DFT results

WC predicts that LiMgPtBi (F-43m) (on the lattice of LiMgPtSb) has a density of states within about 0.2 eV of the Fermi level of 0.177 states/eV per atom and a mean Fermi velocity of 6.548 10⁵ m/s.

MACE-MPA-0 (machine-learned potential) predicts that Ca2Ir3Si (R-3m) has a shear modulus (Hill average) of 53.89 GPa, a Young's modulus (Hill average) of 144.2 GPa, an elastic constant C11 of 227.4 GPa, an elastic constant C12 of 107.2 GPa, an elastic constant C13 of 103.0 GPa and an elastic constant C33 of 252.3 GPa.

MACE-MPA-0 (machine-learned potential) gives gamma-MoC a volume of 10.3 Å³ per atom.

Experiment gives unstrained HgO (Imm2) a volume of 16.13 Å³/atom (diffraction). r2SCAN+D3(BJ) predicts that cinnabar-type HgO (+1% strain applied along the [11-20] axis) has a volume of 16.3 Å³ per atom.

RS-DDH predicts that trigonal ordered CdSe0.5Te0.5 (No. 156) (shear strain of +3% between the [0001] and [11-20] directions) has a computed band gap of 1.08 eV.

r2SCAN-L gives rhombohedral niobium chromium carbide (Nb3CrC3) (No. 160) (biaxially strained by +0.75% in the (0001) plane) a computed band gap of 0.00 eV.

HSE12s predicts that hexagonal LaFCl2 (No. 194) (+1.6% (0001) biaxial strain, out-of-plane dimension fixed) has a computed smallest direct gap of 6.111 eV.

rVV10 predicts that ZrTeFI (R3m) has a hole mass (harmonic mean over directions) of 0.845 m_e, a shear modulus (Hill average) of 16.23 GPa, a Young's modulus (Hill average) of 42.55 GPa, an elastic constant C11 of 95.83 GPa and an elastic constant C12 of 49.65 GPa.